AcTaO4 (I41/a, #88); r2SCAN; bulk modulus: 111 GPa
Mg3CH3Br5 (P31m, #157); r2SCAN+rVV10; bulk modulus: 24 GPa
LiPrSiO4 (I-4, #82); r2SCAN; formation energy: -3.1 eV per atom
InGaO3 (C2/c, #15); r2SCAN; volume: 12 Å³ per atom [experiment: InGaO3 (P63/mmc): volume = 11.42 Å³/atom (diffraction)]
BaY4Ga4 (Pmmn, #59); r2SCAN+rVV10; formation energy: -0.7 eV per atom
BaPt4P6 (C2/c, #15); HSE06; theoretical band gap: 1.0 eV
W10Ge10Si9 (P-4, #81); r2SCAN; net magnetic moment: 0.0 μB per atom
Ta3VN4 (P-6m2, #187); r2SCAN; shear modulus: 252 GPa; Young's modulus: 608 GPa